Computed values

| crystal | symmetry | experiment | functional | formation energy [eV/atom] |
|---|---|---|---|---|
| NiIrSi | F-43m, no. 216 | - | r²SCAN | -0.58 |
| NaBaRhH6 | F-43m, no. 216 | - | r²SCAN | -0.56 |
| ScAl2B6 | P6/mmm, no. 191 | - | r2SCAN+rVV10 | -0.35 |
| Ti2PbC | P63/mmc | - | r²SCAN | -0.68 |
| pyrochlore yttrium hafnate | - | - | r²SCAN | -3.85 |
| MnP-type chromium phosphide | Pnma, no. 62 | formation enthalpy -106.7 kJ/mol (298 K) | PBEsol | -0.66 |
| Nd2SbO2 | I4/mmm, no. 139 | - | r²SCAN | -2.85 |
| Ca5Si3 | I4/mcm | formation enthalpy -442 kJ/mol (give or take 0.036, at 298 K, from vapour pressures by Knudsen effusion) | PBEsol | -0.52 |
| MnPd7P2 | I4/mmm, no. 139 | - | r²SCAN | -0.51 |
| Sr3HgGa8(SeO3)16 | P1, no. 1 | - | HSE06 | -1.28 |
| Ca2MnN3 | Cmce, no. 64 | - | r²SCAN | -0.98 |
| Li4CaMg8 | I4/mmm | - | r2SCAN+rVV10 | -0.04 |
| Sn2Ta2O7 | Fd-3m, no. 227 | - | r²SCAN | -2.36 |
| Cs8CuAu8I16Br7 | P1, no. 1 | - | r2SCAN+rVV10 | -0.84 |
| CaPt4Si2 | P42/mnm, no. 136 | - | r²SCAN | -0.92 |
| Bi16Zr7SiO40 | Cm, no. 8 | - | r2SCANh | -2.06 |
| CdZn7(O2)8 | R-3 | - | r2SCANh | -0.85 |
| Pb16Zr15MoO48 | P1 | - | r²SCAN | -2.64 |
| V5Se2 | I4/mmm, no. 139 | - | r2SCAN+rVV10 | -0.45 |
| Cd2ZnS3 | Cc, no. 9 | - | r2SCAN+rVV10 | -0.84 |
| ZnInGaS4 | I-4, no. 82 | - | r2SCAN+rVV10 | -0.85 |
| HfWO4 | Cmmm, no. 65 | - | r2SCAN+rVV10 | -2.83 |
| Ag7Te2Se2 | Cm, no. 8 | - | r²SCAN | -0.08 |
| Fe3Co2Al3 | R3m | - | r²SCAN | -0.25 |
| HfPtAl | Pnma | - | r²SCAN | -1.09 |
| MnCuZn6 | P4/mmm, no. 123 | - | r²SCAN | -0.07 |
| Ti2TaC3 | Immm, no. 71 | - | r²SCAN | -0.95 |
| Cu2MgSiSeS3 | Pmn21, no. 31 | - | r²SCAN | -0.79 |
| antifluorite rubidium sulfide | - | formation enthalpy -1.2 eV/atom (298 K) | r2SCAN+rVV10 | -1.23 |
| CaZrTeO6 | P312, no. 149 | - | r2SCAN+rVV10 | -2.57 |
| 1T'-tantalum ditelluride | - | - | r2SCAN+rVV10 | -0.43 |
| PtAsS | Pbcn, no. 60 | - | HSE06+D3 | -0.46 |